Computed values

1. In<sub>3</sub>PdSr<sub>2</sub> (space group #8): DFT-PBEsol average volume per atom 27 Å³/atom
2. HfP<sub>3</sub>Y<sub>2</sub> (space group #164): DFT-PBEsol in-plane ρλ product 18.39 10⁻¹⁶ Ω m², out-of-plane (c-axis) ρλ product 34.75 10⁻¹⁶ Ω m², Poisson's ratio (Voigt–Reuss–Hill average) 0.227, polycrystalline longitudinal elastic wave velocity v<sub>l</sub> 5.828 km/s, v<sub>t</sub> (polycrystal) 3.462 km/s, Debye temperature from elastic constants 419.0 K
3. IrCu (space group P4/nmm): LAK mean density of states in a window of roughly ±0.2 eV centred on E<sub>F</sub> 0.624 states/eV per atom, average Fermi velocity 3.540 10⁵ m/s
4. CsHNaP (space group #156), at 3 GPa: r²SCAN+D4 static relative permittivity 8
5. ordered Cd<sub>0.75</sub>Hg<sub>0.25</sub>S (space group #65), on the lattice of Mg3HgS4: PET-OMat-S (machine-learned potential) (remark: without LO-TO splitting) ω<sub>max</sub>(Γ) 305 cm^-1
6. GeS (space group #129): HISS calculated band-gap energy 1.3 eV [measured: GeS (Pnma): band gap = 1.59 eV (single crystal, room-temperature absorption)]
7. GeSiC2 (space group P-4m2), at 2 GPa: MGGAC calculated minimum direct energy gap 2.420 eV
8. GeNbTa (space group #69): DFT-HSE06 average volume per atom 17 Å³/atom
9. Al<sub>2</sub>GeS (space group #122): DFT-PBEsol E<sub>form</sub> -0.4 eV per atom
10. As<sub>2</sub>B<sub>3</sub>Ga<sub>5</sub>N<sub>6</sub> (space group #156): DFT-PBEsol mean density of states in a window of roughly ±0.4 eV centred on E<sub>F</sub> 0.071 states/eV per atom
11. Br<sub>4</sub>HgLi<sub>2</sub> (space group #121), at 0.5 GPa: DFT-r2SCAN wavenumber of the lowest-lying optical phonon at the Brillouin zone centre (negative if imaginary) 44.02 cm^-1, average high-frequency dielectric constant 3.396, orientationally averaged refractive index in the long-wavelength limit 1.843, birefringence n<sub>∥</sub> − n<sub>⊥</sub> relative to the optic axis 0.004
12. FeMn<sub>2</sub>Ru (space group #25), at 4 GPa: r²SCAN+rVV10 average volume per atom 11 Å³/atom
13. wurtzite-kesterite Cu<sub>2</sub>S<sub>4</sub>SiZn, -1.2% biaxial strain in the (100) plane: DFT-r2SCAN average volume per atom 18 Å³/atom [measured: unstrained Cu2S4SiZn (Pmn21): volume = 18.26 Å³/atom (296 K, diffraction)]
14. ordered Ga<sub>0.75</sub>Al<sub>0.25</sub>P<sub>0.25</sub>As<sub>0.75</sub> (space group #25): r²SCAN+D4 calculated band-gap energy 1.5 eV
15. Nb<sub>5</sub>Sn (space group #65): DFT-HSE06 E<sub>form</sub> -0.2 eV per atom
16. Ga<sub>2</sub>MgSe<sub>4</sub> (space group #111): DFT-r2SCAN E<sub>form</sub> -0.9 eV per atom